Calculated properties

Calculations on B2 CaTl with r2SCAN yield a bulk modulus K of 37 GPa.
With r2SCAN, we obtain for La2CoIr3Si4 (P-4m2) a bulk modulus K of 141 GPa.
Calculations on CuC<sub>10</sub>O<sub>2</sub>N<sub>2</sub>H<sub>8</sub>S<sub>2</sub> (P-1) with r2SCAN+rVV10 yield a bulk modulus K of 14 GPa.
With r2SCAN, we obtain for LaAgZnAs<sub>2</sub> (P3m1) a bulk modulus K of 74 GPa.
With r2SCAN, we obtain for Bi2(SeO4)(TeO3)2 (C2/c) a bulk modulus K of 36 GPa.
Calculations on La<sub>2</sub>InSi (Amm2) with r2SCAN yield a bulk modulus K of 56 GPa.
Calculations on NbCrNi<sub>6</sub> (Pmm2) with r2SCAN yield a bulk modulus K of 212 GPa.
Calculations on ScNi6Si4 (P-6m2) with r2SCAN yield a bulk modulus K of 192 GPa.
Calculations on Mn<sub>2</sub>CrSe<sub>4</sub> (P-1) with r2SCAN yield a bulk modulus K of 57 GPa.
Calculations on Rb2AgVSe4 (Fddd) with r2SCAN+rVV10 yield a bulk modulus K of 20 GPa.
Calculations on CuC<sub>2</sub>O<sub>2</sub>N<sub>2</sub>H<sub>10</sub>Cl<sub>2</sub> (P-1) with r2SCAN+rVV10 yield a bulk modulus K of 22 GPa.
Calculations on La<sub>6</sub>CuIn<sub>2</sub> (P-62m) with r2SCAN yield a bulk modulus K of 36 GPa.
With r2SCAN+U, we obtain for FeCrO<sub>4</sub>F (C2/c) a bulk modulus K of 44 GPa.
Calculations on KMg(NH)(NH<sub>2</sub>) (Pnma) with r2SCAN yield a bulk modulus K of 20 GPa.
With r2SCAN, we obtain for KPO<sub>2</sub>NH (R-3) a bulk modulus K of 36 GPa.
With r2SCAN, we obtain for Ba<sub>2</sub>Mg<sub>6</sub>AgAl (R-3m) a bulk modulus K of 32 GPa.
Calculations on Sc<sub>2</sub>MgMnC (P4/mmm) with r2SCAN yield a bulk modulus K of 90 GPa.
Calculations on MgWPd<sub>6</sub> (P4/mmm) with r2SCAN yield a bulk modulus K of 190 GPa.
Calculations on EuZn<sub>2</sub>P<sub>2</sub> (P-3m1) with r2SCAN yield a bulk modulus K of 72 GPa.
With r2SCAN, we obtain for PdPtCuZn (F-43m) a bulk modulus K of 189 GPa.
Calculations on TiCo<sub>4</sub>Al<sub>3</sub> (I4/mmm) with r2SCAN yield a bulk modulus K of 176 GPa.
Calculations on C<sub>30</sub>H<sub>20</sub>Cu<sub>4</sub>N<sub>2</sub>O<sub>16</sub> (P-1) with r2SCAN+rVV10 yield a bulk modulus K of 33 GPa.
Calculations on CaY<sub>2</sub> (I4/mmm) with r2SCAN yield a bulk modulus K of 30 GPa.
Calculations on Y<sub>3</sub>Pd<sub>2</sub>CuAl<sub>3</sub> (P-62m) with r2SCAN yield a bulk modulus K of 98 GPa.
Calculations on PrRu2Al10 (#63) with r2SCAN yield a bulk modulus K of 121 GPa.
With r2SCAN, we obtain for Sc<sub>4</sub>GeS<sub>3</sub> (I4/mmm) a bulk modulus K of 98 GPa.
With r2SCAN, we obtain for Sc<sub>3</sub>Pd<sub>7</sub>Si<sub>4</sub> (C2/m) a bulk modulus K of 153 GPa.
Calculations on TiCoPtCu (Pmmm) with r2SCAN yield a bulk modulus K of 176 GPa.
With r2SCAN+rVV10, we obtain for Sr<sub>2</sub>N (Fd-3m) a bulk modulus K of 35 GPa. In the lab, Sr2N (R-3m) shows a bulk modulus of 33 GPa (synchrotron powder XRD in a diamond-anvil cell at room temperature).
Calculations on BaZnO<sub>2</sub> (P3<sub>1</sub>21) with r2SCAN yield a bulk modulus K of 93 GPa.
Calculations on Mg<sub>4</sub>RhPdSi<sub>2</sub> (P-6m2) with r2SCAN yield a bulk modulus K of 96 GPa.
Calculations on Sc<sub>4</sub>RuCu<sub>2</sub>Ga (R-3m) with r2SCAN yield a bulk modulus K of 105 GPa.